Calculated properties

GW (G0W0 from PBEsol) run on ordered Al0.5In0.5N [No. 166], +1.5% uniaxial strain along [0001] finished: computed bandgap energy = 2.99 eV [lab value: Al0.5In0.5N (alloy, wurtzite, P63mc): optical gap = 2.56 eV (film, sputtered on sapphire, degenerate n-type 10^20-10^21 cm-3, Burstein-Moss shifted)]
PBEsol run on AlVC2 [No. 156], +2% biaxial strain in the (0001) plane finished: a-axis lattice constant = 3.465 angstrom, c lattice constant = 8.273 angstrom, ρ_calc = 3.935 g/cm3, ⟨dNN⟩ = 1.995 angstrom, distance from vanadium to the closest atom in its first coordination shell = 1.967 angstrom, longest V–X distance (X = first-shell neighbor) = 2.028 angstrom
PBE run on NiAgIn4 [No. 97], +0.5% biaxial strain in the (001) plane finished: a-axis lattice constant = 6.824 angstrom, c lattice constant = 5.449 angstrom, ρ_calc = 8.189 g/cm3, ⟨dNN⟩ = 2.844 angstrom, distance from indium to the closest atom in its first coordination shell = 2.903 angstrom, longest In–X distance (X = first-shell neighbor) = 3.625 angstrom
PBE run on Zn3PAs [No. 67] finished: DOS within ~0.2 eV of EF = 0.190 states/eV per atom
LDA run on InGaPAs [No. 25] finished: ΔHf = -0.27 eV atom⁻¹
r2SCAN run on Sc2InAlO6 [No. 146], at 6 GPa finished: volumetric strain = -2.867 %
PET-MAD-S 1.6 (machine-learned potential) run on ordered AlP0.5Sb0.5 [No. 160] finished: ΔHf = -0.40 eV atom⁻¹
RPBE+SOC run on Zn2Bi [No. 191] (remark: doubtful) finished: DOS within ~0.2 eV of EF = 0.474 states/eV per atom
PBE run on TaSiC2 [No. 156] finished: ΔHf = -0.02 eV atom⁻¹
LDA run on Hf2MoTiO8 [No. 25] finished: ΔHf = -3.30 eV atom⁻¹
PBEsol run on Ba3In2O6 [No. 139] finished: a-axis lattice constant = 4.183 angstrom, c lattice constant = 21.52 angstrom, ρ_calc = 6.505 g/cm3, ⟨dNN⟩ = 2.243 angstrom, distance from indium to the closest atom in its first coordination shell = 2.073 angstrom, longest In–X distance (X = first-shell neighbor) = 2.129 angstrom [lab value: a = 4.192, c = 21.689 Å (diffraction)]
PBE run on Mg4ZrN4 [No. 215] finished: a-axis lattice constant = 4.941 angstrom, ρ_calc = 3.365 g/cm3, ⟨dNN⟩ = 2.119 angstrom, distance from nitrogen to the closest atom in its first coordination shell = 2.103 angstrom, longest N–X distance (X = first-shell neighbor) = 2.177 angstrom
PBEsol run on Heusler LiAg2Sn [Fm-3m] (remark: without LO-TO splitting) finished: highest phonon wavenumber at q = 0 (without LO–TO splitting) = 294 cm⁻¹
MACE-MPA-0 (machine-learned potential) run on ZnTe [No. 186], +1.5% uniaxial strain along [11-20] finished: cell volume per atom = 30.0 Å^3/atom [lab value: unstrained ZnTe (F-43m): volume = 28.22 Å³/atom (diffraction)]
HSE06 run on CuCl, atomically thin sheet finished: ionization potential = 6.70 eV
PBEsol run on fluorite-type Al2Cu finished: DOS within ~0.2 eV of EF = 0.281 states/eV per atom, mean Fermi speed = 11.49 10⁵ m/s, energy difference ΔE with respect to the C2/m phase = -108.8 meV atom⁻¹
PET-MAD-S 1.6 (machine-learned potential) run on Na6SbBi [No. 187], +1% uniaxial strain along [0001] finished: cell volume per atom = 30.1 Å^3/atom
mBJ run on In2GaAlO6 [No. 8], -3.6% biaxial strain in the (100) plane, other dimensions held finished: hole effective mass mh* harmonically averaged over directions = 1.829 mₑ
PBE+D3(BJ) run on ZrHfS2Se2 [No. 164] finished: ΔHf = -1.51 eV atom⁻¹
PET-OMAD-S (machine-learned potential) run on GeSi2O6 [No. 21], -0.75% uniaxial strain along [001] finished: cell volume per atom = 14.6 Å^3/atom
PET-OMAD-S (machine-learned potential) run on Li4NbO4 [No. 87], +1% biaxial strain in the (001) plane finished: E(ε) − E(0) = 1.159 meV atom⁻¹, average in-plane stress (tensile positive) = 1.654 GPa
r2SCAN run on Cd3Mg4O7 [No. 44], +0.5% uniaxial strain along [010] finished: a-axis lattice constant = 3.345 angstrom, lattice parameter b = 23.70 angstrom, c lattice constant = 4.809 angstrom, ρ_calc = 4.761 g/cm3, ⟨dNN⟩ = 2.021 angstrom, distance from cadmium to the closest atom in its first coordination shell = 2.194 angstrom
PBE+D3(BJ) run on TiSnS4 [P3m1], at 1 GPa (remark: doubtful: the gap is so narrow that the bands may be inverted) finished: conduction-band effective mass = 0.71 mₑ
PET-OMat-S (machine-learned potential) run on CdCrTe2 [No. 160] finished: K0 = 38 GPa